{"compound": "CdZn₂O₃", "space_group": "P3m1", "system": "-2% biaxial strain in the (0001) plane", "method": "MACE-MPA-0 (machine-learned potential)", "strain energy E_s [meV atom⁻¹]": 5.598, "mean in-plane stress σ_∥ (positive = tensile) [GPa]": -3.304}
{"compound": "GaB₅N₃P₃", "space_group": "Amm2", "system": "at 0.5 GPa", "method": "GFN1-xTB (tight binding)", "calculated band gap [eV]": 0.00}
{"compound": "SnSc2Te4", "system": "sheet", "method": "DFT (r2SCAN)", "E_vac − E_CBM [eV]": 4.53}
{"compound": "TiMoS₃Se", "space_group": "P3m1", "method": "DFT (LDA)", "cell volume per atom [Å³ per atom]": 17.8}
{"compound": "HfZr₂O₆", "space_group": "Immm", "system": "at 8 GPa", "method": "DFT-PBEsol", "cell volume per atom [Å³ per atom]": 10.4}
{"compound": "HfZrC₂", "space_group": "Cm", "method": "DFT (r2SCAN)", "calculated band gap [eV]": 0.00}
{"compound": "Co₂ZnSn", "space_group": "P4/mmm", "system": "no spin", "method": "MS2", "remark": "doubtful: it includes the strain energy of another functional's geometry", "energy difference ΔE relative to the calculation started from ferromagnetic (FM) order [meV per Co atom]": 94.52}
{"compound": "Fe3Co2Ni", "space_group": "Cmmm", "method": "DFT-PBE", "distance from cobalt to the furthest atom in its first coordination sphere [Å]": 3.022}
{"compound": "MgZnW2O8", "space_group": "P2", "system": "+3% biaxial strain in the (001) plane", "method": "DFT (r2SCAN)", "directionally averaged hole effective mass (harmonic mean) [m₀]": 2.627}
{"compound": "monoclinic Rb₂MoO₄", "system": "+3% uniaxial strain along [100]", "method": "DFT-PBE", "calculated band gap [eV]": 4.34}
{"compound": "Cu₂MnSn", "space_group": "Cmcm", "system": "-1.5% biaxial strain in the (100) plane", "method": "PET-OMat-S (machine-learned potential)", "cell volume per atom [Å³ per atom]": 14.8, "experimental value": "unstrained Cu2MnSn (Fm-3m): volume = 14.72 Å³/atom (diffraction)"}
{"compound": "SnW₂MoS₈", "space_group": "P3m1", "system": "-3% uniaxial strain along [11-20]", "method": "r2SCAN+D3(BJ)", "remark": "doubtful: the gap is so narrow that the bands may be crossed or inverted", "calculated direct gap E_g,dir [eV]": 0.953}
{"compound": "GeSi₇", "space_group": "P4̄m2", "method": "DFT (r2SCAN)", "G_VRH [GPa]": 68.09, "polycrystalline Young's modulus (Hill) [GPa]": 164.7, "C11 [GPa]": 194.1, "C12 [GPa]": 30.38, "C13 [GPa]": 59.54}
{"compound": "GeZn₃O₄", "space_group": "P4/mmm", "method": "DFT-PBEsol", "volumetric mass density [g/cm^3]": 6.504, "average nearest-neighbor distance ⟨d_NN⟩ [Å]": 2.103, "lattice parameter along the a axis [Å]": 3.113, "lattice constant c [Å]": 8.766, "average Ge-site bond length (6 nearest neighbors) [Å]": 2.240}
{"compound": "SnS", "space_group": "Cmce", "method": "GW (G0W0 from PBE)", "calculated band gap [eV]": 0.93, "experimental value": "SnS (Pnma): band gap = 1.01 eV (powder, diffuse reflectance spectroscopy)"}
{"compound": "CdGaS₂Cl", "space_group": "P2/m", "method": "GW (G0W0 from PBEsol)", "calculated direct gap E_g,dir [eV]": 1.670}